Simulation summary

Formula & Symmetry & Case & measured & Functional & Remark & ω$_{max}$(Γ) [cm⁻¹] \\
\hline
YPaO4 & I41/amd & +4.5% biaxial strain in the (001) plane, other dimensions held & - & DFT-r2SCAN & without LO-TO splitting & 612 \\
wurtzite indium(III) antimonide & P6$_3$mc, no. 186 & (0001) plane strained biaxially by -1% & unstrained InSb (zincblende, F-43m): highest zone-centre phonon 179.6 cm⁻¹ (300 K, polarized micro-Raman) & DFT (LDA) & without LO-TO splitting & 184 \\
α-titanium nitride bromide & - & under biaxial strain of +1.5% in the (001) plane, other dimensions fixed & - & PBE+D3(BJ) & without LO-TO splitting & 607 \\
zinc-blende gallium antimonide & F-43m, no. 216 & - & highest zone-centre phonon 225.6 cm⁻¹ (zinc blende, Raman scattering) & PBE+D3 & without LO-TO splitting & 222 \\